{"compound": "Sc2Ga3AlN6", "space_group": "P2/m", "method": "PBE", "volume per atom [Å3/atom]": 10.2}
{"compound": "Tl₂Cs₃Cl₅", "space_group": "P4/mmm, No. 123", "method": "PET-MAD-S 1.6 (machine-learned potential)", "volume per atom [Å3/atom]": 32.4}
{"compound": "ScTiN2", "space_group": "Pmmn", "system": "+1% uniaxial strain along [010]", "method": "PET-MAD-S 1.6 (machine-learned potential)", "volume per atom [Å3/atom]": 10.4}
{"compound": "WSeO₆", "space_group": "P4/mmm, No. 123", "system": "at 3 GPa", "method": "vdW-DF-cx", "volume per atom [Å3/atom]": 12.4}
{"compound": "NiCo₂Si₆", "space_group": "I4/mmm, No. 139", "system": "(100) biaxial strain, ε = -1%", "method": "PET-OMat-S (machine-learned potential)", "volume per atom [Å3/atom]": 12.7}
{"compound": "dreyerite (bismuth vanadium tetraoxide)", "measured": "volume = 14.63 Å³/atom (diffraction)", "method": "SevenNet-0 (machine-learned potential)", "volume per atom [Å3/atom]": 14.9}
{"compound": "WMoSe4", "space_group": "P-6m2", "system": "-1.5% biaxial strain in the (0001) plane", "method": "PBE+D3(BJ)", "volume per atom [Å3/atom]": 19.3}
{"compound": "MgCaAsI", "space_group": "Pmm2, No. 25", "system": "(001) biaxial strain, ε = +0.5%", "method": "PBE+D3", "volume per atom [Å3/atom]": 35.9}
{"compound": "PdCo", "space_group": "P-6m2, No. 187", "method": "EAM (force field)", "volume per atom [Å3/atom]": 13.2}
{"compound": "TiZn₂SiO₆", "space_group": "P4/mmm, No. 123", "method": "SevenNet-l3i5 (machine-learned potential)", "volume per atom [Å3/atom]": 10.0}
{"compound": "Ir2Pt2GeSi3", "space_group": "Pm", "system": "+1% biaxial strain in the (001) plane", "method": "PET-OMat-S (machine-learned potential)", "volume per atom [Å3/atom]": 15.4}
{"compound": "cubic Laves phase Co₂Hf", "system": "uniaxial strain ∥ [001]: +2%", "measured": "unstrained Co2Hf (Fd-3m): volume = 13.68 Å³/atom (diffraction)", "method": "PET-OMat-S (machine-learned potential)", "volume per atom [Å3/atom]": 13.6}
{"compound": "TiCdP₂", "space_group": "R3m, No. 160", "method": "PBEsol", "volume per atom [Å3/atom]": 22.8}
{"compound": "TaNb3S4Se4", "space_group": "P3m1", "method": "GFN1-xTB (tight binding)", "volume per atom [Å3/atom]": 16.9}
{"compound": "δ-AuSn", "space_group": "P63/mmc", "measured": "volume = 22.35 Å³/atom (diffraction)", "method": "r²SCAN", "volume per atom [Å3/atom]": 22.9}
{"compound": "AlGaIn₂P₄", "space_group": "P3m1, No. 156", "system": "P3m1-type order, 20% pairs of dissimilar atoms", "method": "PBE", "volume per atom [Å3/atom]": 23.5}